## Th2Sb2SeS [P21/m], at 3 GPa
SCAN results
theoretical energy gap: 0.00 eV

## HfNbSi<sub>2</sub>O<sub>8</sub> [No. 3], uniaxially strained by -3.6% along [100]
DFT-PBE results
lattice parameter a: 5.076 Å
unit cell dimension b: 5.414 Å
length of lattice vector c: 5.309 Å
mass density: 5.795 g/cm3
mean nearest-neighbor separation: 1.841 Å
shortest Hf–neighbor distance in the first coordination shell: 2.056 Å

## BaRu2P2 [I4/mmm]
RPBE results
N(E) within ~0.2 eV of E<sub>F</sub>: 0.351 states/eV per atom

## BiInSe<sub>2</sub>Te, 2D sheet
PBE0@PBE results
remark: doubtful
ionization potential: 6.39 eV

## HgS [P3121]
DFT-PBEsol results
formation enthalpy: -0.07 eV per atom
experiment: formation enthalpy -58.2 kJ/mol (α (cinnabar), 298 K)

## rhombohedral NaNbO<sub>3</sub> [No. 161]
HSE06@PBE results
theoretical direct band gap: 4.568 eV
experiment: NaNbO3 (Pbcm): smallest direct gap 4.45 eV (295 K, spectroscopic ellipsometry)

## InSnBr<sub>3</sub> [No. 62]
DFT-PBEsol results
hole eff. mass (directional harmonic avg.): 0.711 m₀

## ZrSi<sub>5</sub>C<sub>6</sub> [No. 156], lattice parameters set to TiSi<sub>5</sub>C<sub>6</sub> values
SCAN results
theoretical energy gap: 0.91 eV